With HSE, we obtain for NiIr2 [#164] (+2% [11-20] uniaxial strain, lateral dimensions fixed) a magnetization M of 0.33 μ_B/atom.
Calculations on Cr3Rb3Se2S4 [#1] with revTPSS yield a magnetization M of 0.75 μ_B/atom.
With r²SCAN, we obtain for WTi3O8 [#71] a magnetization M of 0.16 μ_B/atom.
With LDA, we obtain for VZr2TiN4 [Cmmm] (on the lattice of HfZr2TiN4) a magnetization M of 0.11 μ_B/atom.
With SOGGA, we obtain for PbCr2O6 [P-31m] a magnetization M of 0.23 μ_B/atom.
With MS-B86bl, we obtain for spinel Ni2GeO4 (under 8 GPa pressure) a magnetization M of 0.57 μ_B/atom.
With HSE, we obtain for CuSeO3 [#11] a magnetization M of 0.20 μ_B/atom. As measured, CuSeO3 (Pnma) has a saturation moment per atom of 0.14 μB (powder, magnetometry).
With LDA+U, we obtain for SrGdAu2Ga2 [P-3m1] a magnetization M of 1.21 μ_B/atom.
With r²SCAN+rVV10, we obtain for MnTeF [#156] (remark: not the ground state) a magnetization M of 1.48 μ_B/atom.
With LAK, we obtain for D022-GaMn3 a magnetization M of 0.59 μ_B/atom. In experiments on it, the saturation moment per atom is 0.1 μB (D0_22).
With optB86b-vdW+SOC, we obtain for AuCo4Lu [#216] a magnetization M of 0.92 μ_B/atom.
Calculations on AlGd3C [#221] with optB88-vdW+U+SOC yield a magnetization M of 4.23 μ_B/atom.
With LDA, we obtain for Ni3In [Pm-3m] (+2.4% uniaxial strain along [001]) a magnetization M of 0.16 μ_B/atom.
Calculations on RuTaK2O6 [#225] with BLYP (remark: not the ground state) yield a magnetization M of 0.14 μ_B/atom.
Calculations on MnHgS2 [Pmc21] with r²SCAN+rVV10 (remark: not the ground state) yield a magnetization M of 1.25 μ_B/atom.
Calculations on Heusler Co2FeSn [Fm-3m] with PBEsol+SOC yield a magnetization M of 1.40 μ_B/atom. When Co2FeSn (Fm-3m) is measured, the saturation moment per atom is 1.295 μB (film, 5 K, magnetometry).
Calculations on Co2B [#140] (+0.8% (001) biaxial strain) with HSE yield a magnetization M of 1.00 μ_B/atom. Measurements on unstrained Co2B (Al2Cu type, I4/mcm) find a saturation moment per atom of 0.507 μB (bulk magnetic measurements).
Calculations on V2HfS4Se2 [#164] with vdW-DF yield a magnetization M of 0.23 μ_B/atom.
With GGA-PBEsol, we obtain for SnNiMo [#194] (using the NbNiSn cell parameters) a magnetization M of 0.00 μ_B/atom.
With vdW-DF2, we obtain for TaWCo4 [Cmmm] (on the lattice of TaWMo4) a magnetization M of 0.45 μ_B/atom.
With r²SCAN+SOC, we obtain for VF3 [#221] a magnetization M of 0.50 μ_B/atom.
With rVV10, we obtain for VTiZrS6 [#156] (using the ZrTiSnS6 cell parameters) a magnetization M of 0.11 μ_B/atom.
With r²SCAN, we obtain for InCo2Y2 [#71] (using the Y2Ir2In cell parameters) a magnetization M of 0.43 μ_B/atom.
Calculations on B2 MnPd [Pm-3m] with HSE03 (remark: not the ground state) yield a magnetization M of 2.42 μ_B/atom.
Calculations on Ni2Co [#139] with GGA-PBEsol yield a magnetization M of 0.99 μ_B/atom.
With optB88-vdW+SOC, we obtain for AlFeCr2 [#47] (+1.2% (001) biaxial strain) (remark: doubtful) a magnetization M of 0.24 μ_B/atom.
Calculations on PtVO4 [#109] with TASK (remark: not the ground state) yield a magnetization M of 0.00 μ_B/atom.
Calculations on TmBi2O4Br [P4/mmm] (+1.5% biaxial strain in the (001) plane, other dimensions held) with HISS yield a magnetization M of 0.25 μ_B/atom.
With MVS, we obtain for Pd5Mn [#65] a magnetization M of 0.91 μ_B/atom.
With rVV10, we obtain for NiPb2F6 [#147] (using the Sn2NiF6 cell parameters) a magnetization M of 0.22 μ_B/atom.
Calculations on Cd4Mo [#229] (using the MoIn4 cell parameters) with WC yield a magnetization M of 0.42 μ_B/atom.
With LAK, we obtain for Mn2La2O3Te2 [#139] (using the La2Mn2O3Se2 cell parameters) a magnetization M of 0.00 μ_B/atom.